[DFT (PBEsol)] pyrite-type SiN2: computed smallest direct gap = 5.659 eV
[DFT (PBEsol)] PbSi4C5 in I-4m2: mean electron mass = 0.32 electron masses
[HSE12s] Tl2SrSnTe4 in I-42m: lowest optical phonon at the zone centre (negative if imaginary) = 21.96 cm⁻¹
[PET-OMat-S (machine-learned potential)] Al5N2P2Sb in R3m: volume = 17.5 Å³ per atom
[r²SCAN+rVV10] ZrRuNiMg in F-43m, No. 216: density of states within about 0.2 eV of the Fermi level = 0.298 states/eV per atom, mean Fermi velocity = 3.720 10⁵ m/s, Drude plasma energy (mean over directions) = 2.783 eV, resistivity times mean free path, ρλ (mean over directions) = 25.13 10⁻¹⁶ Ω m²
[PET-OMat-S+D3(BJ) (machine-learned potential)] Sc2O2S in P-3m1, No. 164, -4.5% uniaxial deformation along [0001]: volume = 13.2 Å³ per atom [measured: unstrained Sc2O2S (P63/mmc): volume 13.43 Å³/atom (diffraction)]
[r2SCAN meta-GGA] ordered ScP0.25As0.75 in Cmmm, No. 65, +3% uniaxial deformation along [010]: volume = 20.5 Å³ per atom
[rMS-RPBEl] MgSiPAs in Cc, No. 9: hole mass (harmonic mean over directions) = 0.328 m_e
[r2SCAN meta-GGA] CsMg4Bi3 in P4/mmm, No. 123 (remark: doubtful): mean electronic relative permittivity = 8.964, long-wavelength refractive index (mean over directions) = 2.994
[HSE06 hybrid DFT] W2N in P6_3/mmc, No. 194, under biaxial strain of +3% in the (10-10) plane: density of states within about 0.2 eV of the Fermi level = 0.426 states/eV per atom, energy relative to the unstrained cell = 41.42 meV/atom, mean in-plane stress, positive in tension = 16.52 GPa
[r2SCAN meta-GGA] YMnRuSi2 in I-4m2, No. 119: volume = 16.3 Å³ per atom
[WC] ZnSiN2 in R-3m, No. 166: computed band gap = 2.24 eV